First-principles data

DD-RSH-CAM run on epsilon-InSe finished: theoretical VBM–CBM gap = 1.50 eV; vs observed: band gap = 1.31 eV (4 K, near-band-edge photoluminescence peak)
HSE06@PBE run on rock salt BaO finished: theoretical VBM–CBM gap = 3.33 eV; vs observed: band gap = 4.0 eV (rocksalt)
LDA (VWN) run on tin oxide (SnO2) (C2/m) finished: theoretical VBM–CBM gap = 1.79 eV; vs observed: SnO2 (phase not stated): band gap = 3.5 eV (approximate value, undoped n-type)
LDA+SOC run on TaNbTi2C2 (P3m1), on the lattice of TaNbMo2C2 finished: theoretical VBM–CBM gap = 0.00 eV